Computed values

[SevenNet-0 (machine-learned potential)] Mn2FeGe3 (Cmmm): mean atomic volume = 15.1 A^3/atom
[PET-OMat-S (machine-learned potential)] V2Mn (I4/mmm), -1% biaxial strain in the (110) plane (remark: without LO-TO splitting): highest-frequency Γ mode without LO–TO splitting = 365 cm⁻¹
[DFT (PBEsol)] ZrPdNiGa (F4̄3m, no. 216): formation energy from the elements = -0.63 eV/atom
[DFT (r2SCAN)] Ti₃CoIr₂Al₆ (Cmmm, no. 65), at 20 GPa (remark: without LO-TO splitting): highest-frequency Γ mode without LO–TO splitting = 435 cm⁻¹
[MACE-MPA-0 (machine-learned potential)] LiFePb₂O₆ (R3, no. 146) (remark: without LO-TO splitting): highest-frequency Γ mode without LO–TO splitting = 553 cm⁻¹
[GW (G0W0@r2SCAN)] Sc2Hf2O7 (C2/m), on the lattice of In2Hf2O7: calculated smallest valence-to-conduction band gap at the same k-point = 6.221 eV
[DFT-LDA] zinc-blende aluminum antimonide (remark: without LO-TO splitting): highest-frequency Γ mode without LO–TO splitting = 316 cm⁻¹; vs experimental value: highest zone-centre phonon = 319 cm⁻¹ (infrared reststrahlen reflectivity)
[DFT (PBEsol)] WRu3Si4 (R3): mean atomic volume = 13.2 A^3/atom
[hybrid DFT (HSE06)] YRu₂In₂C (P4/mmm, no. 123): calculated E_g = 0.00 eV
[DFT (PBEsol)] TiRuC (Pmn21): mean atomic volume = 11.6 A^3/atom
[DFT (PBEsol)] InBiO₂ (C2/m, no. 12): density of states within about 0.4 eV of the Fermi energy = 0.148 states/eV per atom, maximum zone-centre vibrational frequency of the computational cell = 511.7 cm⁻¹
[GAM] La₂CuAuZn₄Ge₂ (Amm2, no. 38): density of states within about 0.4 eV of the Fermi energy = 0.469 states/eV per atom, mixing enthalpy with respect to I4mm LaAuZn₂Ge and I4mm LaCuZn₂Ge = 5.829 meV per atom